Calculated properties

Sb2WO6 (Aea2, no. 41), (001) in-plane biaxial strain of -3% by LDA → V/N 12.5 Å^3/atom; vs expt.: unstrained Sb2WO6 (P-1): volume = 14.04 Å³/atom (295 K, diffraction)
Pt3Zn3In2 (Pmm2, no. 25) by PBE → V/N 17.1 Å^3/atom